First-principles data

At the GGA-PBEsol level, ScInN2 (P3m1) shows a lattice constant a of 3.536 Å and a lattice constant c of 5.461 Å.
At the GGA-PBE level, B2 AlRu (Pm-3m) shows a volume of 13.5 Å³ per atom. In experiments on it, the volume is 13.39 Å³/atom (diffraction).
According to GGA-PBE, yttrium tantalate (P21/c) has an electron effective mass of 0.65 electron masses.
According to r²SCAN, the (110) surface of Mn2CoPd (P4/mmm) (6.2 Å film) has a magnetic moment of 2.44 μB per atom.
At the GGA-PBEsol level, Rb3Na (Fm-3m) shows a volume of 70.1 Å³ per atom.
According to GGA-PBEsol, TiZrBa2O6 (Fm-3m) has a volume of 13.7 Å³ per atom.
At the GGA-PBEsol level, the (100) face of Si2CN4 (Aea2) (13.8 Å thick) shows an ionization energy of 6.64 eV.
According to r²SCAN, Li_Mg in HgCdMgTe3 (P3m1) (substituted fraction x = 1/4) has a lattice constant a of 4.596 Å, a lattice constant c of 11.29 Å, a mean distance from the doped site to its 4 nearest neighbours of 2.737 Å and a change in volume per atom of -1.236 %.
According to GGA-PBEsol, the (11-20) face of Al3CuTi (P3m1) (6.2 Å thick) has a surface energy of 1.46 J/m².
According to GGA-PBEsol, the (010) face of IrTiSi2 (P21/m) (6.0 Å thick) has a work function of 4.71 eV.
According to RPBE+D3+SOC, Sn2TeS2Se (Cm) has a density of states within about 0.4 eV of the Fermi level of 0.171 states/eV per atom.
According to PET-OMat-S (machine-learned potential), Ca3AsBr3 (Pm-3m) has a volume of 30.3 Å³ per atom.
At the WC level, InYN2 (I41/amd) shows a calculated band gap of 1.29 eV.
According to revPBE, a slab cut parallel to the (001) plane of WTa2Si6 (~13 Å thick ({0001} of the parent hexagonal lattice), outermost Ta replaced by V) has a density of states within about 0.2 eV of the Fermi level of 0.554 states/eV per atom, a spin polarisation near the Fermi level of -17.19 % and a largest spin moment on one atom of 1.052 μB.
According to BLYP, the (100) face of wurtzite-derived beta-copper gallium oxide (5.3 Å thick) has a calculated smallest direct gap of 0.526 eV. As measured, bulk CuGaO2 (Pna21) has a band gap of 1.47 eV (powder, diffuse reflectance absorption edge).
According to revPBE, the (100) surface of Pb4SnSeTe4 (Imm2) (9.1 Å film) has an ionization energy of 4.26 eV.
At the GGA-PBE level, S_Ge (q = 0) in germanium disulfide (I-42d) (24 atoms/cell) shows a mean outward shift of the defect site's first shell of neighbours of 0.029 Å and a largest shift of a host atom of 0.522 Å.
According to r²SCAN, the (10-10) surface of 4H-SiC (P63mc) (5.4 Å film, hydrogen-capped) has a distance between the film's outermost nuclei other than H of 4.405 Å and a shortest distance between two atoms other than H of 1.871 Å.
At the GGA-PBEsol level, Nb3TaLi4O12 (R3) shows a volume of 10.5 Å³ per atom.
At the GGA-PBE level, a nanosheet of Ga6SeS5 (remark: doubtful) shows an ionization energy of 5.92 eV.
According to SCAN, SnPt2Y2Ge (P-4m2) has a density of states within about 0.4 eV of the Fermi level of 0.859 states/eV per atom and an energy of mixing from YPtSn and YPtGe in the F-43m structure of 13.84 meV/atom.
According to rVV10, Pb_Ga in GaTlSSe (P-6m2) (with 12.5% lead) has a lattice constant a of 3.995 Å, a lattice constant c of 16.16 Å, a mean distance from the doped site to its 4 nearest neighbours of 2.998 Å and a change in volume per atom of 2.818 %.
According to MACE-MPA-0 (machine-learned potential), the (100) face of Ti4CN (I-4m2) (8.3 Å thick) has a surface energy of 2.06 J/m².
According to LDA+U, O_i (q = 0) in B20 cobalt monosilicide (P213) (32 atoms/cell) has a calculated gap between filled and empty levels of 0.000 eV.